HSE06@PBE predicts that SnSi₃O₈ [P3m1] has a computed smallest direct gap of 4.968 eV. revPBE predicts that Cu2InAlS4 [I-4] (on the lattice of Cu2InAlSe4) has a computed smallest direct gap of 0.316 eV. r2SCAN gives Ag6AsPS6 [R3] (+1.2% uniaxial strain along [0001]) a computed smallest direct gap of 1.863 eV. HSE06@PBE gives Mg₃CdZn₂Se₆ [P3m1] a computed smallest direct gap of 2.197 eV. revPBE gives MgZnO₂ [C2/m] (uniaxial strain ε = +1% along [001]) a computed smallest direct gap of 2.651 eV. Measurements on MgZnO2 (alloy, P63mc) find a band gap of 4.5 eV (film). HSE06 predicts that MgGe₂SnS₅ [P3m1] has a computed smallest direct gap of 0.696 eV. r2SCAN+D3(BJ)-ATM gives NaBaTiBiO₆ [F4̄3m] (P = 3 GPa) a computed smallest direct gap of 1.468 eV. PBEsol gives CaH₂GeO₄ [I4̄2d] (P = 3 GPa) a computed smallest direct gap of 4.336 eV.